Computed values

We ran WC on Ge3 Li1 O4 in Cmmm, #65 (P = 20 GPa) and found that its density of states within about 0.2 eV of the Fermi level is 0.209 states/eV per atom.
We ran RPBE on TiN in Fm-3m (on the lattice of ZrN) (remark: without LO-TO splitting) and found that its top optical phonon is 224 cm-1.
When Bi1 O7 Sb1 Y2 in Imma, #74 is calculated with DFT-PBE (remark: doubtful), the mean electron mass is 0.69 m_e.
We ran MACE-MPA-0 (machine-learned potential) on Nb2 O8 Ta1 V1 in P2/m, #10 and found that its lowest optical phonon at the zone centre (negative if imaginary) is 48.64 cm⁻¹.
When HfSi3C2Ge2 in P3m1 (at 16 GPa) is calculated with PW91, the density of states within about 0.2 eV of the Fermi level is 0.246 states/eV per atom.
We ran SCAN on Al6 Nb1 Ti2 in C222, #21 and found that its volume is 16.6 Å³/atom.
We ran DFT-r2SCAN on Bi1 Cu1 O1 Te1 in P4/nmm, #129 (+1% biaxial strain parallel to (001)) and found that its volume is 19.8 Å³/atom.
We ran DFT-r2SCAN on CrTiMoN3 in P3m1 (on the lattice of CrTiZrN3) and found that its density of states within about 0.2 eV of the Fermi level is 0.416 states/eV per atom, its spin polarisation near the Fermi level is -9.54 % and its largest spin moment on one atom is 2.844 μB.
When Ni1 P1 Sc1 in F-43m, #216 is calculated with PBEsol+U, the Poisson's ratio (Hill average) is 0.275, the longitudinal speed of sound in a polycrystal is 6.900 km/s, the transverse speed of sound in a polycrystal is 3.842 km/s and the elastic Debye temperature is 523.7 K.
We ran MACE-MPA-0 (machine-learned potential) on ordered Ga0.75Al0.25N in P3m1, #156 (remark: without LO-TO splitting) and found that its top optical phonon is 744 cm-1.
We ran optB88-vdW on Sn2SeTe3 in P3m1 and found that its theoretical band gap is 0.00 eV.
When As4 Ga8 N1 P3 in R3m, #160 is calculated with MACE-MPA-0 (machine-learned potential), the volume is 21.0 Å³/atom.
We ran PBE0 on ordered PbTi0.5Hf0.5O3 in P4/mmm, #123 and found that its theoretical smallest direct gap is 3.569 eV.
We ran DFT (LDA) on cubic perovskite PbHfO3 and found that its theoretical smallest direct gap is 2.365 eV. Measurements on PbHfO3 (perovskite, Pbam) find a band gap of 3.4 eV (optical measurement).
When La1 Li1 O6 Ti2 in I-42m, #121 (P = 3 GPa) is calculated with DFT-r2SCAN, the volume is 11.1 Å³/atom.
We ran DFT-PBE on ordered Hf0.25Ti0.25Zr0.5O2 in I-42m, #121 (+0.75% biaxial strain parallel to (110)) and found that its energy relative to the unstrained cell is 0.416 meV/atom and its mean in-plane stress, positive in tension is 0.957 GPa.
When ScTlTe2 in I4/mcm is calculated with PET-MAD-S 1.6 (machine-learned potential), the volume is 34.4 Å³/atom.
We ran optB88-vdW on Rh in Fm-3m, #225 and found that its bulk modulus is 260 GPa. As measured, Rh (Fm-3m) has a bulk modulus of 269 GPa.
When Co4 Ge1 Mg1 in P-6m2, #187 (P = 10 GPa) is calculated with DFT-PBE (remark: doubtful), the net moment is 0.53 μB/atom.
We ran PET-OMat-S (machine-learned potential) on Hf1 N3 Nb1 Ta1 in P2_1/m, #11 (uniaxially strained by -2.4% along [100]) and found that its energy relative to the unstrained cell is 5.526 meV/atom and its uniaxial stress, positive in tension is -6.172 GPa.
We ran DFT (LDA) on AlN in P63/mmc and found that its volume is 14.8 Å³/atom. In experiments on AlN (P63mc), the volume is 10.43 Å³/atom (diffraction).
When ordered Hg0.5Zn0.5S in P3m1, #156 (P = 2 GPa) is calculated with HSE06@PBE, the theoretical smallest direct gap is 1.519 eV.
We ran PBE+SOC on C1 N1 Ta1 W1 in Pmm2, #25 and found that its density of states within about 0.2 eV of the Fermi level is 0.095 states/eV per atom.
We ran PET-OMAD-S (machine-learned potential) on Ge2 Mo1 in Pnma, #62 and found that its volume is 15.4 Å³/atom. When it is measured, the volume is 15.65 Å³/atom (diffraction).
We ran DFT-PBEsol on N3 Nb1 Ti2 in P-3m1, #164 (remark: doubtful: it includes the strain energy of another functional's geometry) and found that its energy of formation is -1.67 eV/atom.
When ordered WSe0.5Te1.5 in P3m1, #156 (uniaxially strained by -1.2% along [11-20]) is calculated with PBE0, the theoretical band gap is 1.83 eV.
When Cu4 In3 Sn1 in Pmm2, #25 is calculated with PET-OMat-S (machine-learned potential), the shear modulus (Hill average) is 27.03 GPa, the Young's modulus (Hill average) is 71.55 GPa, the Poisson's ratio (Hill average) is 0.324, the longitudinal speed of sound in a polycrystal is 3.564 km/s, the transverse speed of sound in a polycrystal is 1.820 km/s and the elastic Debye temperature is 230.6 K.
When Mo2 W1 in P-3m1, #164 is calculated with DFT-PBEsol, the volume is 15.5 Å³/atom.
We ran SevenNet-0 (machine-learned potential) on C1 Mo1 Ti1 in R3m, #160 and found that its bulk modulus is 173 GPa.
When B1 Ga1 P2 in P3m1, #156 (uniaxially strained by -1% along [0001]) is calculated with HSE06@PBE, the theoretical smallest direct gap is 1.700 eV.
We ran GW (G0W0 from PBE) on CsCl-type LiBr and found that its theoretical smallest direct gap is 5.600 eV. When LiBr (rock salt, Fm-3m) is measured, the band gap is 7.6 eV (mostly low-temperature values).
When O9 Sr3 Ti1 Zr2 in Cmmm, #65 (under +1.5% shear between [010] and [100]) is calculated with AM05, the mean electron mass is 0.62 m_e.